Within DFT (r2SCAN), KAg3ZrSe4 (space group P-43m) is found to have a unit cell dimension a of 6.488 Å.
Hafnium on the palladium site (site 1 of 2) in D022 NbPd3 (space group I4/mmm) (1 in 27) was studied in DFT (r2SCAN), where its unit cell dimension a equals 3.922 Å, its c-axis length equals 8.037 Å, its doped-site bond distance d_avg, averaged over the 12 nearest neighbours equals 2.831 Å and its per-atom volume change ΔV/V0 equals 1.254 %.
Germanium on the titanium site in AlCTi3 (space group Pm-3m) (1 in 24) was studied in DFT (r2SCAN), where its unit cell dimension a equals 4.163 Å, its doped-site bond distance d_avg, averaged over the 2 nearest neighbours equals 2.039 Å and its per-atom volume change ΔV/V0 equals -0.273 %.
Mn2Co3Pt4Ni3 (space group P2/m) was studied in DFT (PBEsol), where its unit cell dimension a equals 5.252 Å, its cell length b equals 2.658 Å and its c-axis length equals 11.00 Å.
GeTiV (space group Pnma) was studied in DFT (r2SCAN), where its unit cell dimension a equals 6.625 Å, its cell length b equals 3.380 Å, its c-axis length equals 8.021 Å, its ρ equals 6.341 g/cm3, its mean distance to the closest neighbouring atom equals 2.533 Å and its shortest nearest-neighbor distance equals 2.491 Å.
Lutetium on the barium site in Ba2LaNbO6 (space group C2/m) (1 in 6) was studied in DFT (r2SCAN), where its unit cell dimension a equals 10.37 Å, its cell length b equals 6.117 Å, its c-axis length equals 6.015 Å, its doped-site bond distance d_avg, averaged over the 5 nearest neighbours equals 2.249 Å and its per-atom volume change ΔV/V0 equals -2.499 %.
Within DFT (r2SCAN), oxygen on the nitrogen site (next to 5 Sc and 1 Y) in In2N7Sc3Y2 (space group I4mm) (14.3% O) is found to have a unit cell dimension a of 3.317 Å, a c-axis length of 32.41 Å, a doped-site bond distance d_avg, averaged over the 6 nearest neighbours of 2.333 Å and a per-atom volume change ΔV/V0 of -0.560 %.
Within DFT (r2SCAN), CaF2 (space group Pnma) is found to have a unit cell dimension a of 5.927 Å, a cell length b of 3.563 Å and a c-axis length of 6.972 Å. As measured, it has a = 6.018, b = 3.614, c = 7.023 Å (single crystal, single-crystal X-ray diffraction, on the paper's own axes).
Within DFT (PBEsol), platinum on the silicon site in Heusler Fe2MnSi (1 in 8) is found to have a unit cell dimension a of 5.543 Å, a doped-site bond distance d_avg, averaged over the 8 nearest neighbours of 2.538 Å and a per-atom volume change ΔV/V0 of 1.290 %.
Within r2SCAN+D3(BJ), Ti substituting for In in InAlSe3 (space group Cc) (1 in 6) is found to have a unit cell dimension a of 3.917 Å, a cell length b of 20.16 Å, a c-axis length of 6.396 Å, a doped-site bond distance d_avg, averaged over the 6 nearest neighbours of 2.637 Å and a per-atom volume change ΔV/V0 of -1.387 %.
Within DFT (r2SCAN), B8 AlAs is found to have a unit cell dimension a of 3.760 Å and a c-axis length of 5.902 Å.
Within DFT (PBEsol), manganese on the titanium site (14-fold site) in CSiTi3 (space group Cmcm) (1 in 18) is found to have a unit cell dimension a of 3.108 Å, a cell length b of 10.38 Å, a c-axis length of 8.098 Å, a doped-site bond distance d_avg, averaged over the 2 nearest neighbours of 2.019 Å and a per-atom volume change ΔV/V0 of -1.231 %.
Within DFT (r2SCAN), Sr substituting for Ba in BaPdGa (space group P63/mmc) (25% Sr) is found to have a unit cell dimension a of 4.379 Å, a c-axis length of 9.614 Å, a doped-site bond distance d_avg, averaged over the 12 nearest neighbours of 3.361 Å and a per-atom volume change ΔV/V0 of -2.542 %.
Within r2SCAN+D3(BJ), Al substituting for As (3-fold site) in α-As2Te3 (space group C2/m) (1 in 12) is found to have a unit cell dimension a of 14.66 Å, a cell length b of 4.005 Å, a c-axis length of 10.03 Å, a doped-site bond distance d_avg, averaged over the 3 nearest neighbours of 2.701 Å and a per-atom volume change ΔV/V0 of 0.236 %.
Within DFT (r2SCAN), BaLaSi2Zn2 (space group P-3m1) is found to have a unit cell dimension a of 4.268 Å and a c-axis length of 9.361 Å.
Within DFT (r2SCAN), MoTa4 (space group I4/m) is found to have a unit cell dimension a of 7.356 Å, a c-axis length of 3.240 Å, a ρ of 15.53 g/cm3, a mean distance to the closest neighbouring atom of 2.765 Å and a shortest nearest-neighbor distance of 2.765 Å.